Simulation summary

SiC: 4H-SiC with 3 O added and 1 C removed, in charge state +2, structure f5bfc2
functional: our DFT code (PBEsol)
energy from the start: -2.30 eV

Nb3Rh in Pm-3n, (210) surface
functional: PBE
surface energy: 2.49 J/m²

antifluorite Li2Te in Fm-3m
functional: r2SCAN
volume: 23.0 Å³ per atom
measured: volume = 22.93 Å³/atom (diffraction)

Si doped with 4×10¹⁴ cm⁻³ B under +0.15% strain
functional: VASP (PBEsol)
binding energy: 38.2 meV
rms radius: 2.90 nm
freeze-out temperature: 63.5 K

lithium tetrachlorogallate in P21/c, monoclinic
functional: r2SCAN
electronic permittivity by r2SCAN: 2.66

(001) KLiPt3Ga4 surface in P4/mmm, tetragonal
functional: PBE
surface energy: 0.45 J/m²

Zn2GaSe3Br in P1
functional: r2SCAN+rVV10
energy of formation: -0.82 eV per atom

RbIr2Si2 in I4/mmm, tetragonal
functional: r2SCAN
theoretical band gap: 0.00 eV

AgPb4O4Cl in P4/n, tetragonal
functional: r2SCAN+rVV10
volume: 20.8 Å³ per atom
measured: volume = 21.02 Å³/atom (diffraction)

threefold vacancy beside Sn and Sc in polar HfO2 at Δμ(O) = −2 eV
functional: VASP (PBEsol, Makov-Payne)
relaxation energy of the first electron: 1.19 eV
optical depth of the first electron: 3.69 eV
correlation energy U: -0.285 eV
binding energy: 0.829 eV

LiCe2N3 in Immm, orthorhombic
functional: r2SCAN+rVV10
theoretical band gap: 1.23 eV

beryllium-doped GaSb with a dopant concentration of 10^18.85 cm⁻³, annealed at 500 °C after growth at 625 °C, an anion share of 0.5 and a hydrogen partial pressure of 10^−3 bar
functional: VASP (PBEsol with hybrid band edges)
remark: in holes, at the solubility limit
log10 of the doping limit per cm³: 19.78

Ca2CuSi in Amm2, orthorhombic
functional: r2SCAN
energy of formation: -0.36 eV per atom

LiMgPd in Pbam, orthorhombic, non-spin-polarized
functional: r2SCAN
density: 4.80 g/cm³
cohesive energy: 2.94 eV/atom
states at Fermi level: 0.299 per eV per atom

BaSc4Au4 in P4/nmm, tetragonal
functional: r2SCAN
largest atomic moment: 0.07 μB
magnetisation: 0.03 T
size of the spin polarisation at Fermi level: 6 %
lead of parallel spins over the best other order: 2 meV per magnetic atom

zirconium digermanide in Cmcm, orthorhombic
functional: r2SCAN
energy of formation: -0.63 eV per atom